Computed values

Y₂FeCo₃ (space group R3̄m, no. 166) by MS2 => electronic density of states near the Fermi level (within about 0.2 eV) 0.567 states/eV per atom, spin polarization around the Fermi energy -33.46 %, maximum local spin moment 2.287 μB
C₁₂H₁₈Cd₂Cl₄N₆S₂ (space group P1̄, no. 2) by LDA (remark: doubtful: it includes the strain energy of another functional's geometry) => formation enthalpy -0.3 eV atom⁻¹
TeSe3O8 (space group Pm), +2% uniaxial strain along [010] by r2SCAN+D3(BJ) => length of lattice vector a 4.476 angstrom, cell length b 5.231 angstrom, unit-cell parameter c 7.396 angstrom, density ρ 4.723 g/cc, nearest-neighbor distance averaged over all atoms 1.722 angstrom, shortest Se–X distance (X in the first shell) 1.627 angstrom
Rb₂TeCl₄Br₂ (space group I4/mmm, no. 139) by vdW-DF3-opt1 => V/N 30 Å^3/atom
SrMg₂Ir₄Si₄ (space group I4̄2m, no. 121), under 5 GPa by MS0 => theoretical E_gap 0.0 eV
C₆Cl₈O₄ (space group P1̄, no. 2) by r2SCAN+rVV10 (remark: doubtful) => directional harmonic mean hole mass ⟨1/mh*⟩⁻¹ 5.495 mₑ
La2NiO4 (space group I4/mmm), +4.5% uniaxial strain along [001], other dimensions held by LDA+U (remark: not the ground state) => maximum local spin moment 1.778 μB [observed: unstrained La2NiO4 (P42/ncm): ordered moment 1.7 μB (for Ni, roughly)]
Pd6NiAg (space group P4/mmm), +1% uniaxial strain along [001] by PBEsol => length of lattice vector a 3.845 angstrom, unit-cell parameter c 7.756 angstrom, density ρ 11.66 g/cc, nearest-neighbor distance averaged over all atoms 2.684 angstrom, shortest Ni–X distance (X in the first shell) 2.673 angstrom, longest center-to-vertex distance in the Ni coordination polyhedron 2.719 angstrom
SrMg₂PbGe (space group I4mm, no. 107) by vdW-DF2 (remark: doubtful: the average over energy may be far from the value at the Fermi level itself, and can even change the other way) => electronic density of states near the Fermi level (within about 0.4 eV) 0.357 states/eV per atom
ZnAl2O4 spinel (space group Fd-3m) by LDA => conduction-band effective mass 0.35 mₑ
TiWInC (space group P63mc) by PBEsol => electronic density of states near the Fermi level (within about 0.2 eV) 0.398 states/eV per atom, Voigt–Reuss–Hill shear modulus 112.6 GPa, Young's modulus (Voigt–Reuss–Hill average) 278.6 GPa, elastic stiffness coefficient c11 330.2 GPa, elastic stiffness coefficient c12 89.37 GPa, elastic stiffness coefficient c13 113.1 GPa
HfZrTiN₂ (space group Cm, no. 8) by PBEsol => formation enthalpy -1.6 eV atom⁻¹
Cs₂SiH₆ (space group Fm3̄m, no. 225), +2% strain along [001], no Poisson relaxation by MS2 => conduction-band effective mass 0.45 mₑ
Ba₄NiAu (space group C2/m, no. 12) by PBEsol => formation enthalpy -0.2 eV atom⁻¹
CaRu2BPb2 (space group P4/mmm), on the lattice of CaRu2BGe2 by r2SCAN => nearest-neighbor distance averaged over all atoms 2.324 angstrom, ⟨dNN⟩ (Pb site, 5-fold coordination) 2.550 angstrom
Co₂CuAl (space group P4/mmm, no. 123) by PBEsol => net spin moment 0.3 μB/atom